Calculated properties

formula, symmetry, case, theory, remark, result, observed
rhombohedral GaBiF6, R-3, (11-20) in-plane biaxial strain of +0.5%, PBEsol, -, calculated band gap 4.7 eV, -
rhombohedral ordered Cd0.5Hg0.5S0.5Se0.5, R3m, -, r2SCAN, without LO-TO splitting, highest-frequency Γ mode without LO–TO splitting 273 cm^-1, -
orthorhombic Ag2GeS2Te, Cmc2_1, -, PET-MAD-S 1.6 (machine-learned potential), -, volume per atom 25 Å³/atom, -
K2Te, Fm-3m, "+4.5% uniaxial strain along [001], other dimensions held", r2SCAN, -, calculated band gap 2.4 eV, -
CoCu2, P-62m, -, EAM (force field), -, isotropic shear modulus μ (Hill approximation) 37.66 GPa; aggregate Young's modulus Y (VRH) 103.0 GPa; stiffness matrix element C11 197.7 GPa; stiffness matrix element C12 98.61 GPa; stiffness matrix element C13 77.47 GPa; stiffness matrix element C33 260.7 GPa, -
trigonal Al2Mg2S3Te2, P-3m1, -, r2SCAN+D3(BJ), -, ΔEf -1.2 eV per atom, -
rhombohedral VLa2ZnO6, R-3, -, PBEsol+U, -, calculated band gap 1.5 eV, -
tetragonal Ag3Sc2, I4/mmm, -, r2SCAN, -, ΔEf -0.3 eV per atom, -
orthorhombic NiGe, Pnma, (010) in-plane biaxial strain of +1.6%, HSE06, -, volume per atom 13 Å³/atom, unstrained NiGe (Pnma): volume = 13.40 Å³/atom (diffraction)
tetragonal Al3PAs2, I-4m2, (110) in-plane biaxial strain of +1.6%, r2SCAN, without LO-TO splitting, highest-frequency Γ mode without LO–TO splitting 430 cm^-1, -
tetragonal Zn2PSe4, I-42m, -, MS1, -, "near-Fermi-level density of states (DOS, window half-width ≈ 0.2 eV) 0.424 states/eV per atom", -
trigonal TiZr5N6, P-3m1, -, PET-OMAD-S (machine-learned potential), without LO-TO splitting, highest-frequency Γ mode without LO–TO splitting 538 cm^-1, -
PbSnSeS, C2/m, -, LDA, -, volume per atom 25 Å³/atom, -
V3Fe, Pm-3n, -, HSE06, -, "near-Fermi-level density of states (DOS, window half-width ≈ 0.2 eV) 0.552 states/eV per atom", -
monoclinic ordered MoS1.2Se0.8, Cm, -, GFN1-xTB (tight binding), doubtful: it relaxed to a cell whose proportions differ from the given one's by over 8%, volume per atom 19 Å³/atom, -
Zr3P2O3, Cmcm, -, SevenNet-l3i5 (machine-learned potential), without LO-TO splitting, highest-frequency Γ mode without LO–TO splitting 689 cm^-1, -